First-principles data

LDA run on CaMnO3 [Pnma] (remark: not the ground state) finished: largest local spin magnetic moment μ_spin = 2.490 μ_B [measured: ordered moment 2.75 μB (orthorhombic perovskite, for Mn)]
GLLB-SC run on ordered Cd0.5Zn0.5Te [R3m], under biaxial strain of +2% in the (0001) plane finished: theoretical energy gap = 1.17 eV
PBE+D4 run on In3Al3P3Sb2As [Pmm2] finished: density of states N(E) averaged over approximately EF ± 0.4 eV = 0.037 states/eV per atom
MACE-MPA-0 (machine-learned potential) run on ordered AlP0.5As0.25Sb0.25 [R3m] (remark: without LO-TO splitting) finished: highest-frequency Γ mode without LO–TO splitting = 440 cm⁻¹
PET-OMAD-S (machine-learned potential) run on HfNb3N4 [Pm-3m] finished: compression modulus = 309 GPa
PBE run on HfWN2 [P3m1] finished: atomic volume = 13.3 Å³/atom
PBEsol+D3(BJ) run on In3Al2GaSe6, sheet, +2.25% biaxial strain in its plane finished: theoretical energy gap = 1.48 eV
PBE run on Sn3SSe5 [P3m1], uniaxial strain ∥ [0001]: -3% finished: theoretical lowest direct band-gap energy E_dir = 0.671 eV [measured: unstrained Sn3SSe5 (alloy, P-3m1): optical gap 1.41 eV (300 K, piezoreflectance)]
r2SCAN run on NiAs-type SnCu [P6_3/mmc], uniaxial strain ∥ [0001]: -0.5% finished: atomic volume = 18.5 Å³/atom [measured: unstrained SnCu (P63/mmc): volume 19.33 Å³/atom (diffraction)]
PBEsol run on MnPtPdNi [Pmmm] finished: density of states N(E) averaged over approximately EF ± 0.2 eV = 0.953 states/eV per atom, mean Fermi speed = 3.166 10⁵ m/s, spin polarization near the Fermi level = 7.82 %, largest local spin magnetic moment μ_spin = 3.493 μ_B
HSE06@PBE run on Cd2ZnTe3 [P3m1], P3m1 order with 33% unlike pairs finished: theoretical lowest direct band-gap energy E_dir = 1.280 eV
PET-OMat-S (machine-learned potential) run on beta-NaFeO2-type MgSiN2 finished: heat of formation = -1.23 eV per atom